Calculated properties

stishovite (SiO2) (space group P42/mnm)
functional: BLYP+D4
calculated smallest direct gap: 5.459 eV
measured: optical gap = 8.75 eV (single crystal, 290 K, optical absorption threshold)

ZnO (space group P42/mnm)
functional: HSE06@PBE
calculated smallest direct gap: 2.562 eV
measured: ZnO (P63mc): band gap = 3.2 eV (300 K)

wurtzite ZnTe (space group P63mc), -1% uniaxial strain along [0001]
functional: GGA-PBEsol
calculated smallest direct gap: 1.353 eV
measured: ZnTe (P63mc): band gap = 2.3 eV (nanostructure, micro-photoluminescence of single nanowires at room temperature)

HfZrO4 (space group Cmmm), +3% uniaxial strain along [001]
functional: WC
calculated smallest direct gap: 3.539 eV

Li2TaNbO6 (space group Pmm2)
functional: PBE0@PBE
calculated smallest direct gap: 4.649 eV

monoclinic SnSi4C5 (space group No. 8)
functional: GLLB-SC
calculated smallest direct gap: 2.377 eV

monoclinic GaAl5P6 (space group No. 8)
functional: GLLB-SC
calculated smallest direct gap: 3.112 eV

elpasolite Rb2KInF6, +2.4% biaxial strain in the (001) plane
functional: HSE06@PBE
calculated smallest direct gap: 7.620 eV

hexagonal Sn6SiO8 (space group No. 186), -0.8% biaxial strain in the (0001) plane
functional: GGA-PBEsol
calculated smallest direct gap: 1.514 eV

hexagonal ScInN2 (space group No. 187), +2.4% uniaxial strain along [0001]
functional: r²SCANh
calculated smallest direct gap: 1.629 eV

delafossite CuAlO2 (space group R-3m)
functional: WC
calculated smallest direct gap: 2.650 eV

La2ScLuO6 (space group Pm)
functional: RPBE
calculated smallest direct gap: 3.821 eV

rhombohedral GaAlSb2 (space group No. 160)
functional: HSE06@PBE
calculated smallest direct gap: 0.625 eV

HfGeTi2O8 (space group P2)
functional: GGA-PBEsol
calculated smallest direct gap: 2.805 eV

tetragonal Zr3Si5C8 (space group No. 81), +0.5% biaxial strain in the (100) plane
functional: HSE06@PBE
calculated smallest direct gap: 1.147 eV

hexagonal WSeTe (space group No. 186)
functional: GW (G0W0@PBE)
calculated smallest direct gap: 1.642 eV

2H-ZnS, started as wurtzite
functional: HSEsol
calculated smallest direct gap: 3.296 eV
measured: band gap = 3.91 eV (2H, 2 K, gap at Gamma)

tetragonal BaSrZr2O6 (space group No. 123), +2.25% shear strain between [100] and [001]
functional: GGA-PBE
calculated smallest direct gap: 3.413 eV

monoclinic In3SbSeTe5 (space group No. 8), on the lattice of Bi3SbSeTe5
functional: GGA-PBE
calculated smallest direct gap: 0.521 eV

GeSi3 (space group C2/m)
functional: WC
calculated smallest direct gap: 0.758 eV

ScInAlN3 (space group P3m1), on the lattice of ScGaAlN3
functional: PBE0
calculated smallest direct gap: 4.349 eV

NaLaZr2O6 (space group Pmma)
functional: LAK
calculated smallest direct gap: 4.353 eV

trigonal Ba3ZrTi2O9 (space group No. 164)
functional: r²SCAN+rVV10
calculated smallest direct gap: 2.735 eV

Sc3GaO6 (space group R3), at 20 GPa
functional: PBE0
calculated smallest direct gap: 6.901 eV

rhombohedral Ge4S7Se (space group No. 160), on the lattice of Sn4S7Se
functional: optB88-vdW
calculated smallest direct gap: 0.247 eV

monoclinic Ge3SiO8 (space group No. 12)
functional: GLLB-SC
calculated smallest direct gap: 4.378 eV

tetragonal LiScCoH5 (space group No. 129), +3% biaxial strain in the (001) plane, other dimensions held
functional: TPSS
calculated smallest direct gap: 0.225 eV

SnSi2 (space group I-4m2), -2.25% biaxial strain in the (001) plane
functional: GW (G0W0@PBE)
remark: doubtful: the step to a band edge, which was taken from another method's bands, may not hold here
calculated smallest direct gap: 0.791 eV

trigonal Sn2GeSe6 (space group No. 162)
functional: GW (G0W0@PBE)
calculated smallest direct gap: 1.240 eV

WMoS2Se2 (space group R3m), at 2 GPa
functional: r²SCAN
calculated smallest direct gap: 1.645 eV
measured: WMoS2Se2 (alloy, P63/mmc): optical gap = 1.74 eV (nanostructure, UV-Vis absorbance)

rhombohedral Mg2Zn3S4Se (space group No. 160)
functional: HSEsol
calculated smallest direct gap: 2.763 eV

rhombohedral Ru4Ge3Si (space group No. 146), -1.5% biaxial strain in the (0001) plane, other dimensions held
functional: PBE0@PBE
remark: doubtful: the step to a band edge, which was taken from another method's bands, may not hold here
calculated smallest direct gap: 0.853 eV